formula  space group  case  method  remark  result  measured
SnNiAg2  Pmmn  -  DFT (PBEsol)  -  cell length a 4.548 Å; lattice constant b 5.503 Å; cell length c 5.155 Å; ρ 10.12 g cm⁻³; average nearest-neighbor distance 2.716 Å  -
Ni2Co3Fe2  I4mm  -  MEAM (force field)  -  minimum optical phonon frequency ω_min at the Γ point (imaginary modes negative) 83.13 1/cm  -
NbHfSi2  Immm  -  optB88-vdW  doubtful: it includes the strain energy of another functional's geometry  ΔH_f -0.34 eV atom⁻¹  -
CrMo3N4  P-3m1  uniaxial strain ε = +0.8% along [1-100]  MACE-MPA-0 (machine-learned potential)  -  volume 9.7 Å³/atom  -
SnPbTe2  P4/mmm  uniaxial strain ε = +1.5% along [100]  PET-MAD-S 1.6 (machine-learned potential)  -  volume 34.0 Å³/atom  -
Sb2S3  C2/m  -  r2SCAN+D3(BJ)  -  volume 25.5 Å³/atom  Sb2S3 (Pnma): volume = 24.41 Å³/atom (diffraction)
NiPtCo2  Cmmm  uniaxial strain ε = -2.25% along [001]  DFT (PBE)  -  net magnetization 1.11 μ_B/atom  -
InAlNSb  P3m1  -  PBE+D4  -  electronic density of states near the Fermi level (within about 0.2 eV) 0.223 states/eV per atom  -
cubic aluminium trifluoride  -  -3% biaxial (001) strain at constant perpendicular cell length  vdW-DF-cx  -  electron effective mass m* 0.58 m₀  -
elpasolite-type AlNaRb2F6  -  -  SevenNet-l3i5+D3(BJ) (machine-learned potential)  -  ΔH_f -3.30 eV atom⁻¹  -
antimony selenide iodide  Pnma  uniaxial strain ε = -0.5% along [100]  PET-OMAD-S+D3(BJ) (machine-learned potential)  -  volume 28.1 Å³/atom  unstrained SbSeI (Pnma): volume = 31.15 Å³/atom (diffraction)
Y-123 (Cu3Ba2YO7)  -  (010) plane strained biaxially by -4.5%  r2SCAN+rVV10  -  calculated VBM–CBM gap 0.00 eV  -
ordered Sc0.5Ga0.5N  R-3m  uniaxial strain ε = -1.5% along [11-20]  DFT (LDA)  doubtful  electron effective mass m* 0.49 m₀  -
WTaS4  P-6m2  uniaxial strain ε = -0.8% along [11-20]  PBE+D3(BJ)  -  cell length c 12.03 Å; ρ 7.584 g cm⁻³; average nearest-neighbor distance 2.433 Å; shortest bond length from W to its first coordination sphere 2.418 Å; distance from tungsten to the furthest atom in its first coordination sphere 2.425 Å; mean ε_trans 0.139 %  -
InGa3S4  P3m1  -  PBE+D2  -  calculated VBM–CBM gap 1.20 eV  -
AlGa2ScO6  Cm  (001) plane strained biaxially by +3%  DFT (LDA)  doubtful  directional harmonic mean hole mass ⟨1/m_h*⟩⁻¹ 1.135 m₀; E_strain 19.20 meV per atom  -